| Crystal | Space group | System | Method | Remark | Result | experiment |
|---|---|---|---|---|---|---|
| Sr3AlWN5 | No. 14 | - | r2SCAN meta-GGA | - | density 5.10 g/cm³; energy above competing phases 191 meV/atom; cohesive energy 5.17 eV/atom | - |
| Mg2PtP2 | P63mc | - | the learned potential PET-MAD, at its own relaxed structure and not DFT's | - | volume in a learned potential, at its own relaxed structure 18.15 Å³ per atom; formation energy in a learned potential, at its own relaxed structures -0.660 eV per atom; energy above rivals in a learned potential, at its own relaxed structures 174 meV per atom | - |
| AgCu2SbO4 | No. 6 | - | r2SCAN+rVV10 | - | lead of parallel spins over the best other order -38 meV per magnetic atom | - |
| CuHgO2 | No. 14 | - | r2SCAN+U | - | shear modulus 30 GPa; Young's modulus 80 GPa | - |
| VRu3Ge2 | P4/nmm | - | r2SCAN meta-GGA | - | volume 13.5 Å³ per atom | - |
| AsTeCl | No. 186 | - | HSE06 hybrid DFT | - | computed band gap 1.77 eV | - |
| Sr3WTe5 | No. 2 | - | r2SCAN+rVV10 | - | computed band gap 0.00 eV | - |
| In2Sn3Si2 | No. 1 | - | r2SCAN meta-GGA | the magnetic order is undecided | largest atomic moment 0.10 μB; magnetisation 0.00 T; size of the spin polarisation at Fermi level 13 % | - |
| CaCl2F8 | No. 12 | - | r2SCAN meta-GGA | - | density 2.52 g/cm³; energy above competing phases 72 meV/atom; cohesive energy 2.64 eV/atom | - |
| Fr2NiFeO4 | No. 148 | - | r2SCAN+U | - | formation energy -1.41 eV per atom | - |
| Ni3PtO5 | Pm | - | r2SCAN+U | - | computed band gap 0.75 eV | - |
| BiVO3 | Cc | - | r2SCAN+U | - | shear modulus 62 GPa; Young's modulus 158 GPa | - |
| CuAu-type NiPt | - | - | OFR2 | - | formation energy -0.10 eV per atom | Pt0.5Ni0.5 (alloy, Fm-3m): formation enthalpy = -9.264 kJ/mol (298 K, solid solution, from solid Pt and Ni) |
| BaSO4 | No. 180 | - | r2SCAN meta-GGA | - | density 3.32 g/cm³; energy above competing phases 60 meV/atom; cohesive energy 5.09 eV/atom | BaSO4 (Pnma): cohesive energy = 2929 kJ/mol (298.15 K, enthalpy of atomisation at 298 K); BaSO4 (rhombic, Pnma): density = 4.5 g/cm³ |
| NiNb2N4 | No. 1 | - | r2SCAN meta-GGA | - | volume 11.4 Å³ per atom | - |
| NiPd4 | R-3m | - | r2SCAN meta-GGA | - | volume 14.3 Å³ per atom | - |
| MgRu3Sb3 | Cm | - | r2SCAN+rVV10 | - | volume 18.0 Å³ per atom | - |
| Hf2S5 | No. 2 | - | r2SCAN+rVV10 | - | volume 22.7 Å³ per atom | - |
| Zr3Co5Ni16 | No. 215 | double counting: fixed, bands: r2scan, kelvin: 600 | r2SCAN+DMFT at 600 K with a fixed double counting, paramagnetic | - | paramagnet's gap by DMFT 0.0 eV; paramagnet's largest lasting local moment along one axis by DMFT 1.45 μB; largest instantaneous local moment along one axis by DMFT 1.78 μB | - |
| Sr2AuHg | Fm-3m | species: Cd Mg Pd Sr Zn | r2SCAN+rVV10 | - | energy given off on taking up solid Sr 0.18 eV per Sr atom; mass that the first step takes up as Sr 15.3 %; energy given off on taking up solid Zn 0.19 eV per Zn atom; mass that the first step takes up as Zn 11.4 % | - |
| NiPd2Cu | No. 123 | double counting: fixed, bands: r2scan, kelvin: 600 | r2SCAN+DMFT at 600 K with a fixed double counting | - | magnetic ions' share of the states at the poorer edge of the gap by DMFT, taken as 0 if there is no gap or a wide band sets it 0.00 % | - |
| Cs5KAsI3 | Amm2 | - | r2SCAN meta-GGA | - | density 3.27 g/cm³; energy above competing phases 64 meV/atom; cohesive energy 2.28 eV/atom | - |
| MgTi3O4N2 | No. 1 | - | HSE06 hybrid DFT | - | computed band gap 3.34 eV | - |
| CsCN | No. 160 | (10-10) facet | r2SCAN meta-GGA | - | surface energy 0.15 J/m² | - |
| TiO | No. 189 | - | r2SCAN+U | - | largest atomic moment 0.56 μB; magnetisation 0.00 T; size of the spin polarisation at Fermi level 0.00 %; lead of parallel spins over the best other order -22.9 meV per magnetic atom | - |
| SrGaRuO5 | No. 15 | - | HSE06 hybrid DFT | - | computed least direct gap 2.46 eV | - |
| Ti2Fe3Si | No. 194 | - | DFT (PBEsol) | - | formation energy -0.60 eV per atom | Ti2Fe3Si (alloy, P63/mmc): formation enthalpy = -335.4 kJ/mol (isoperibolic calorimetry) |
| NiFe2SiO6 | No. 12 | - | HSE06 hybrid DFT | - | computed band gap 3.10 eV | - |
| Zr9B10N4 | No. 187 | - | r2SCAN meta-GGA | - | formation energy -1.36 eV per atom | - |
| Co2ZnGe | No. 187 | - | r2SCAN meta-GGA | - | formation energy 0.12 eV per atom | - |
| Fe9F31 | Amm2 | - | r2SCAN+U | - | density 3.24 g/cm³; energy above competing phases 7 meV/atom | - |
| PmUSn3 | No. 2 | - | r2SCAN meta-GGA | - | formation energy -0.51 eV per atom | - |